Simulation summary

HgBeS2 (R3m, rhombohedral), +3.6% uniaxial strain parallel to [0001]; LAK; V/N: 20.7 Å³/atom
ordered W0.625Mo0.375 (R32, rhombohedral); PET-OMat-S (machine-learned potential); V/N: 16.3 Å³/atom
InAuPdCu (P3m1); SevenNet-0 (machine-learned potential); V/N: 19.6 Å³/atom
LuOF (lutetium oxide fluoride) (R-3m, rhombohedral); DFT (PBEsol); V/N: 12.3 Å³/atom
zinc-blende BP (F-43m), -1.5% biaxial strain in the (111) plane; GFN1-xTB (tight binding); V/N: 11.7 Å³/atom; vs expt.: unstrained BP (F-43m): volume = 11.68 Å³/atom (diffraction)
anti-La2O3-type Mg3Sb2, at 1 GPa; DFT (PBEsol); V/N: 25.3 Å³/atom; vs expt.: Mg3Sb2 (P-3m1) at ambient pressure: volume = 26.18 Å³/atom (diffraction)
alpha-nickel sulphide (P6_3/mmc, hexagonal), at 10 GPa; r2SCAN meta-GGA; V/N: 12.4 Å³/atom; vs expt.: NiS (P63/mmc) at ambient pressure: volume = 13.71 Å³/atom (300 K, diffraction)
MoRu2Al (P4/mmm); DFT (PBE); V/N: 14.3 Å³/atom